Simulation summary

When InAl3P2As2 (P-4m2) (+2% uniaxial strain along [110]) is calculated with LDA, the average volume per atom is 22.4 A^3/atom.
We ran GFN1-xTB (tight binding) on β-tungsten (+1.2% biaxial strain parallel to (110)) and found that its average volume per atom is 17.9 A^3/atom. Experimentally, unstrained W (Pm-3n) has a volume of 16.42 Å³/atom (diffraction).
When InAl3PSb3 (#160) is calculated with PET-OMat-S (machine-learned potential), the average volume per atom is 29.0 A^3/atom.
When Be2SnSiP4 (#82) (+3% biaxial strain parallel to (001)) is calculated with optB86b-vdW, the average volume per atom is 18.9 A^3/atom.
When BeHgS2 (#31) is calculated with PBEsol, the average volume per atom is 18.8 A^3/atom.
When ordered Mg0.8Zn0.2S (#160) is calculated with r2SCAN, the average volume per atom is 22.0 A^3/atom.
When Zr2SiAsTe2 (#115) is calculated with HSE06+D3(BJ), the average volume per atom is 21.0 A^3/atom.
When TiVW2 (#216) is calculated with rSCAN, the average volume per atom is 15.3 A^3/atom.